Computed values

[PW91] YC2 (P6/mmm): volume per atom = 11.0 Å³ per atom; vs measured: YC2 (I4/mmm): volume = 13.95 Å³/atom (diffraction)
[MACE-MPA-0 (machine-learned potential)] Fe3RuW2 (Ama2), -1% (010) biaxial strain: volume per atom = 12.7 Å³ per atom
[MACE-MPA-0 (machine-learned potential)] NbAg (Pm-3m): volume per atom = 18.4 Å³ per atom
[vdW-DF-cx] Ni2Ru3 (P4/mmm): volume per atom = 12.3 Å³ per atom
[MACE-MPA-0 (machine-learned potential)] Sr2ZrTiO6 (Amm2), started as Amm2: volume per atom = 13.8 Å³ per atom
[DFT (PBE)] rhombohedral GeTe, at a pressure of 2 GPa: volume per atom = 26.5 Å³ per atom; vs measured: GeTe (Fm-3m) at ambient pressure: volume = 27.16 Å³/atom (diffraction)
[DFT (PBEsol)] InGa2Sb3As2P4 (P1): volume per atom = 23.7 Å³ per atom
[MACE-MPA-0 (machine-learned potential)] AlInScN3 (P3m1): volume per atom = 11.0 Å³ per atom
[DFT (PBE)] Ga2S3 (R-3c), +1.2% biaxial strain in the (0001) plane: volume per atom = 19.0 Å³ per atom; vs measured: unstrained Ga2S3 (Cc): volume = 21.34 Å³/atom (294 K, diffraction)
[DFT-LDA] MoWSe6 (P4/mmm): volume per atom = 29.2 Å³ per atom
[r2SCAN meta-GGA] AlSc2P3 (P-6m2), at a pressure of 5 GPa: volume per atom = 17.5 Å³ per atom
[DFT (PBEsol)] InB3Sb4 (P-43m): volume per atom = 21.6 Å³ per atom